Q: What does DFT-PBE give for AsBiGaIn in Pmm2 (under biaxial strain of -1.2% in the (100) plane) (remark: doubtful)?
A: The density of states within about 0.2 eV of the Fermi level is 0.081 states/eV per atom.

Task: estimate the PET-OMat-S (machine-learned potential) result for N7Sc4Y3 in C2/m.
Answer: shear modulus (Hill average) 129.5 GPa, Young's modulus (Hill average) 309.5 GPa, Poisson's ratio (Hill average) 0.195, longitudinal speed of sound in a polycrystal 8.274 km/s, transverse speed of sound in a polycrystal 5.094 km/s and elastic Debye temperature 712.7 K

Q: What does GFN1-xTB (tight binding) give for beta-gallium oxide (under biaxial strain of +2% in the (100) plane)?
A: The energy relative to the unstrained cell is 3.218 meV/atom and the mean in-plane stress, positive in tension is 2.130 GPa.

Task: estimate the PBE0 result for Mg5Se2Te3 in I-4m2.
Answer: calculated smallest direct gap 3.568 eV

Q: What does SevenNet-0 (machine-learned potential) give for AlGa3In2N6 in P3m1?
A: The shear modulus (Hill average) is 70.68 GPa, the Young's modulus (Hill average) is 185.2 GPa, the elastic constant C11 is 262.1 GPa, the elastic constant C12 is 119.9 GPa, the elastic constant C13 is 99.21 GPa and the elastic constant C33 is 300.6 GPa.

Q: What does DFT-PBEsol give for Co2GeNi2Si in Pm (+1.5% strain along [001], no Poisson relaxation) (remark: doubtful)?
A: The density of states within about 0.4 eV of the Fermi level is 0.764 states/eV per atom.

Task: estimate the PBEsol+D3(BJ) result for GeSi2O6 in C2.
Answer: mean electron mass 0.54 electron masses

Q: What does PBE+D3(BJ) give for AlGa2NP2 in Imm2 (external pressure of 20 GPa)?
A: The volume is 15 Å³ per atom.

Q: What does revPBE give for tin dioxide (SnO2) in C2221?
A: The volume is 23 Å³ per atom.
Experiment gives SnO2 (P42/mnm) a volume of 11.91 Å³/atom (diffraction).

Task: estimate the PET-MAD-S 1.6 (machine-learned potential) result for Pd2SeTe in P-6m2 (under biaxial strain of +2% in the (0001) plane) (remark: without LO-TO splitting).
Answer: top optical phonon 180 cm⁻¹

Task: estimate the DFT-PBE result for Co3O4 in Fd-3m (-4.5% biaxial strain in the (001) plane, other dimensions held).
Answer: largest spin moment on one atom 2.167 μB and mean in-plane stress, positive in tension -25.53 GPa
As measured, unstrained Co3O4 (Fd-3m) has an ordered moment of 3.25 μB (for Co, 4.2 K, Co2+ site).

Task: estimate the HSE06@PBE result for Ruddlesden-Popper Sr2ZrO4 in I4/mmm (-1.6% uniaxial strain along [001]).
Answer: calculated smallest direct gap 5.185 eV